Computed values

r²SCAN run on Ba6Y2Al4O15 (P2/c) finished: ρ = 5.27 g cm⁻³, energy relative to competing phases = -16 meV atom⁻¹, cohesive energy = 6.19 eV/atom; vs expt.: Ba6Y2Al4O15 (monoclinic): density 5.281 g/cm³ (X-ray density)
r²SCAN run on L12 PtCu3 finished: G = 61 GPa, E-modulus = 166 GPa
revTPSS run on C40 VSi2 (P6_422) finished: formation enthalpy = -0.65 eV/atom; vs expt.: formation enthalpy -30 kcal/mol (298 K)
r²SCAN run on La2Mn2O3Se2 (I4/mmm) finished: net magnetic moment μ = 0.00 Bohr magnetons per atom
BEEF-vdW run on Nb5Pd4P4 (I4/m), compare: mixture finished: E_f (BEEF-vdW) = -0.727 eV/atom, σ(ΔEf) over the BEEF-vdW ensemble = 0.151 eV/atom, ensemble spread of the energy of decomposition into competing phases = 65 meV atom⁻¹, proportion of ensemble members predicting it to be more stable than the competing-phase mixture = 38 %
r2SCAN+rVV10 run on YZnSn2 (P4/nmm) finished: formation enthalpy = -0.52 eV/atom
r2SCAN+rVV10 run on K2TiO3 (Cmcm), (111) facet finished: surface formation energy = 0.69 J m-2
r²SCAN run on rocksalt ScN finished: B0 = 213 GPa; vs expt.: bulk modulus 221 GPa (powder, synchrotron XRD in a diamond anvil cell to 53.9 GPa)
DD-RSH-CAM with spin-orbit coupling run on RbInTe2 (I4/mcm) finished: calculated DD-RSH-CAM minimum direct gap minus fundamental gap = 0.54 eV
optB86b-vdW run on AgBiS2 (R-3m) finished: formation enthalpy = -0.29 eV/atom; vs expt.: AgBiS2 (phase not stated): formation enthalpy -118.6 kJ/mol (298 K, EMF)
r2SCAN+U+rVV10 run on paratellurite (TeO2) finished: ρ = 6.06 g cm⁻³; vs expt.: density 5.9 g/cm³ (paratellurite, single crystal, 293 K)
r²SCAN run on ThZr2Fe9 (R-3m), (10-14) facet finished: work function = 3.51 eV
r2SCANh run on Ca2SiSe4 (Pnma) finished: calculated energy band gap = 3.50 eV
r2SCAN+rVV10 run on NaBi4Te7 (P-3m1) finished: formation enthalpy = -0.34 eV/atom
r²SCAN run on orthorhombic Bi2MoO6 finished: ρ = 8.07 g cm⁻³, energy relative to competing phases = -18 meV atom⁻¹, cohesive energy = 4.77 eV/atom; vs expt.: density 8.26 g/cm³ (γ, koechlinite, pycnometry)
r²SCAN run on Ni5Si2 (P4/mmm) finished: ρ = 7.46 g cm⁻³, energy relative to competing phases = 48 meV atom⁻¹, cohesive energy = 5.09 eV/atom, total density of states (TDOS) at EF = 0.19 per eV per atom; vs expt.: Ni5Si2 (hexagonal, P321): density 7.58 g/cm³
r²SCAN run on BeSnP2 (I-42d) finished: formation enthalpy = -0.29 eV/atom
r2SCANh run on Al31C16SbSe8S8 (P1) finished: V/N = 15.9 Å3/atom
r²SCAN run on Sc4TiN5 (I4/m) finished: ρ = 4.54 g cm⁻³, energy relative to competing phases = 7 meV atom⁻¹, cohesive energy = 6.60 eV/atom, total density of states (TDOS) at EF = 0.18 per eV per atom
r2SCAN+rVV10 run on MgZrO3 (R-3) finished: formation enthalpy = -3.43 eV/atom
r²SCAN run on ScOsSi (Pnma) finished: formation enthalpy = -0.83 eV/atom
a hydrogen-like model (on r2SCAN's band mass) run on calcium ferrite-type SrIn2O4, Y_Sr (remark: a hydrogen-like estimate) finished: EC − ED (HSE06) = 0.02 eV, distance of the deepest charge transition level from the closer band edge, calculated with HSE06 = 0.02 eV
r²SCAN run on LiAgTiF6 (P-31c), (10-10) facet finished: ionization energy = 6.38 eV
r2SCAN+rVV10 run on Zr10Ga3Sb3 (P-62m) finished: formation enthalpy = -0.74 eV/atom
r²SCAN run on Cu2GeSeS2 (Imm2) finished: V/N = 19.3 Å3/atom
r²SCAN run on Ni2Ga2Si (P-3m1) finished: V/N = 13.0 Å3/atom
r2SCANh run on Cd16Be7SnO24 (Pm), no spin finished: calculated energy band gap = 0.00 eV
r2SCAN+rVV10 run on AgC4N3 (Ima2) finished: B0 = 29 GPa
r2SCAN+rVV10 run on Ga3SbTe3 (Cm), (110) facet (remark: may be polar) finished: surface formation energy = 0.56 J m-2
r2SCAN+rVV10 run on Sc3InS (Pnma), (110) facet finished: surface formation energy = 1.37 J m-2
r2SCAN+rVV10 run on Sc2BiO (P4/nmm) finished: V/N = 18.5 Å3/atom
G0W0 from r2SCAN run on Rb2CN2 (C2/m), start: r²SCAN finished: minimum direct G0W0 band gap (r2SCAN starting point) = 5.49 eV, Eg,dir − Eg (G0W0 on r2SCAN) = 0.00 eV